DFT results

CeNb3O9 (Ima2) by DFT (r2SCAN) => mean atomic volume 14.0 Å³ per atom
CsNb4O6 (P4/mmm) by DFT (r2SCAN) => mean atomic volume 13.4 Å³ per atom
Tl2VBr5 (Cmcm) by r2SCAN+U+rVV10 => mean atomic volume 32.0 Å³ per atom
V2CO (R-3m) by DFT-PBE => mean atomic volume 9.3 Å³ per atom
YNbN2I2 (P2/c) by r2SCAN+D4 => mean atomic volume 25.1 Å³ per atom
NiC4N3 (Fmmm) by r2SCAN+rVV10 => mean atomic volume 13.0 Å³ per atom
Sr3Ag2Zn4Ge6 (I4/mmm) by DFT (r2SCAN) => mean atomic volume 20.7 Å³ per atom
Fe3CoBe2 (Fmm2) by DFT (r2SCAN) => mean atomic volume 10.0 Å³ per atom
Ag2SrSiTe4 (I-42m) by hybrid DFT (HSE06) => mean atomic volume 31.2 Å³ per atom
Rb3Au3Sb2 (R-3m) by r2SCAN+rVV10 => mean atomic volume 32.2 Å³ per atom [lab value: volume 32.49 Å³/atom (diffraction)]
vanadyl molybdate (VMoO5) (P4/n) by r2SCAN+U+rVV10 => mean atomic volume 12.6 Å³ per atom [lab value: volume 13.30 Å³/atom (diffraction)]
NaFeGe (P4/nmm) by DFT (r2SCAN) => mean atomic volume 19.3 Å³ per atom